Simulation summary

tetragonal InSc2YN4 in I-4m2 by r2SCAN → atomic volume 13 Å³/atom
Hg4CdSeTe4 in R3m by PET-OMat-S+D3(BJ) (machine-learned potential) → atomic volume 34 Å³/atom
monoclinic BiYS2Se in P2/m by r2SCAN+D3(BJ) → atomic volume 27 Å³/atom
cubic ZrSr6O8 in Fm-3m by PET-OMat-S+D3(BJ) (machine-learned potential) → atomic volume 17 Å³/atom
monoclinic Zr2Y4C5N in Cm by HSE06 → atomic volume 15 Å³/atom
tetragonal AgAcOS in P4/nmm by r2SCAN → atomic volume 20 Å³/atom
Ca2ClFAt2 in P-4m2 by r2SCAN+D3(BJ) → atomic volume 29 Å³/atom
Cd2Ga2S5 in P-3m1 by r2SCAN+D3(BJ) → atomic volume 21 Å³/atom
SnPb2SiO8 in Immm by PBEsol → atomic volume 12 Å³/atom
tetragonal IrCa2H5 in I4mm by MACE-MPA-0 (machine-learned potential) → atomic volume 12 Å³/atom
monoclinic Cd2SrRb2O4 in C2/m by MACE-MPA-0+D3(BJ) (machine-learned potential) → atomic volume 20 Å³/atom
monoclinic Nb2O5 in C2/m by PBEsol → atomic volume 18 Å³/atom; vs experimental value: volume 14.64 Å³/atom (diffraction)
InHgBi2As2 in Pm by r2SCAN → atomic volume 27 Å³/atom
ScNiSn in P63mc by PET-OMat-S (machine-learned potential) → atomic volume 18 Å³/atom; vs experimental value: ScNiSn (Pnma): volume 18.03 Å³/atom (diffraction)
LaYCo2 in Amm2 by HSE06 → atomic volume 24 Å³/atom
cubic CaHe2TiF6 in Fm-3m by PET-MAD-S 1.6 (machine-learned potential) → atomic volume 14 Å³/atom
tetragonal SnBaN2 in P4/nmm by PBEsol → atomic volume 18 Å³/atom
monoclinic CaS2 in C2/c by SOGGA11-X → atomic volume 23 Å³/atom
tetragonal Nb4N5 in I4/m, uniaxially strained by +1.5% along [100] by PBEsol → atomic volume 11 Å³/atom; vs experimental value: unstrained Nb4N5 (I4/m): volume 11.28 Å³/atom (diffraction)
pyrite-type SiO2 by non-SCC DFTB (tight binding) → atomic volume 7 Å³/atom; vs experimental value: SiO2 (P3121): volume 12.58 Å³/atom (diffraction)
orthorhombic PtIrNiCr in Pmmm by r2SCAN+rVV10 → atomic volume 13 Å³/atom
tetragonal Al2CdS4 in P-42m by HSE06 → atomic volume 23 Å³/atom; vs experimental value: Al2CdS4 (I-4): volume 22.82 Å³/atom (diffraction)
orthorhombic Al3InP2As2 in Cmm2 by PET-MAD-S 1.6 (machine-learned potential) → atomic volume 23 Å³/atom
triclinic GaPSSe3 in P1 by r2SCAN → atomic volume 26 Å³/atom